{"compound": "CaTbMg2", "space_group": "Fm-3m", "method": "PBE", "remark": "4f moments left out", "net spin moment [Bohr magnetons per atom]": 0.00}
{"compound": "KNaBe2N2", "space_group": "Aea2", "method": "PBE", "net spin moment [Bohr magnetons per atom]": 0.00}
{"compound": "Rh1 Sb1 Se1", "space_group": "P213", "method": "PBE", "computed min. direct gap [eV]": 0.98}
{"compound": "Cu1 F6 Mo1", "space_group": "P-1", "method": "r2SCAN+U", "crystallographic density Dx [g/cm³]": 4.40, "energy relative to competing phases [meV per atom]": -25}
{"compound": "LiVCoGe", "space_group": "F-43m", "method": "PBE", "crystallographic density Dx [g/cm³]": 6.58, "energy relative to competing phases [meV per atom]": 91, "cohesion energy [eV per atom]": 4.16, "N(EF) [per eV per atom]": 1.04}
{"compound": "Ba1 O6 Pb1 Ra1 Te1", "space_group": "I-4", "method": "HSE06", "computed min. direct gap [eV]": 4.13, "crystallographic density Dx [g/cm³]": 8.02, "energy relative to competing phases [meV per atom]": 2}
{"compound": "MnFe2Se4", "space_group": "I222", "system": "transition: Curie", "method": "r2SCAN linear response", "linear-response Curie–Weiss temperature ΘCW [K]": -1798}
{"compound": "Ag3 F12 La1", "space_group": "Im-3", "method": "r2SCAN", "net spin moment [Bohr magnetons per atom]": 0.00}
{"compound": "As1 O5 Ta1", "space_group": "P4/n", "method": "PBE", "crystallographic density Dx [g/cm³]": 6.12, "energy relative to competing phases [meV per atom]": 36, "cohesion energy [eV per atom]": 5.81}
{"compound": "Li2 S2 Zn1", "space_group": "P-4m2", "method": "r2SCAN+rVV10", "enthalpy of formation [eV per atom]": -1.19}
{"compound": "O9 Ra3 Sm4", "space_group": "R32", "method": "r2SCAN", "crystallographic density Dx [g/cm³]": 7.88, "energy relative to competing phases [meV per atom]": 11}
{"compound": "C4 Ge1 Ta4 W1", "space_group": "P-6m2", "method": "r2SCAN", "cell volume per atom [Å^3/atom]": 12.1}
{"compound": "H4 K1 Na3", "space_group": "Pm-3m", "method": "r2SCAN", "computed min. direct gap [eV]": 3.99}
{"compound": "Li1 Mg1 P1", "space_group": "P4/nmm", "method": "LAK", "crystallographic density Dx [g/cm³]": 1.83}
{"compound": "Ba3 Fe2 O8", "space_group": "C2", "method": "r2SCAN", "remark": "the magnetic order is undecided", "maximum local magnetic moment [μ_B]": 2.06, "spontaneous magnetization [T]": 0.00, "lowest energy among non-FM spin configurations, referenced to FM [meV per magnetic atom]": 0.0}
{"compound": "silicon diselenide (SiSe2)", "space_group": "Ibam", "method": "r2SCAN", "enthalpy of formation [eV per atom]": -0.52, "observed": "formation enthalpy = -180 kJ/mol (298 K, thermochemical tables)"}
{"compound": "Al3 Sb1 Te6", "space_group": "P31m", "method": "r2SCAN+rVV10", "exfoliation energy per unit area [meV/Å²]": 15.2}
{"compound": "Ba4 F8 H2 Se2", "space_group": "P-1", "method": "r2SCAN+rVV10", "enthalpy of formation [eV per atom]": -3.12}
{"compound": "Hf1 O5 Si1 Sr1", "space_group": "C2/c", "method": "r2SCAN", "cell volume per atom [Å^3/atom]": 13.4}
{"compound": "BaCa2Cl6", "space_group": "C2/c", "method": "HSE06", "computed band gap [eV]": 6.35}
{"compound": "Mn1 Na1 S4 Sn1", "space_group": "P2/m", "method": "PBE", "maximum local magnetic moment [μ_B]": 3.38, "spontaneous magnetization [T]": 0.27, "magnitude of the spin polarization at the Fermi level [%]": 52, "lowest energy among non-FM spin configurations, referenced to FM [meV per magnetic atom]": 5}
{"compound": "LaSmSb", "space_group": "I4/mmm", "method": "r2SCAN", "enthalpy of formation [eV per atom]": -1.03}
{"compound": "Cs1 Mn1 O4 V1", "space_group": "F-43m", "method": "r2SCAN+U", "lower of the donor d fraction at the top of the valence band and the acceptor d fraction at the bottom of the conduction band [%]": 52}
{"compound": "K2 O6 Tc1 W1", "space_group": "P4/mmm", "method": "HSE06", "enthalpy of formation [eV per atom]": -1.95}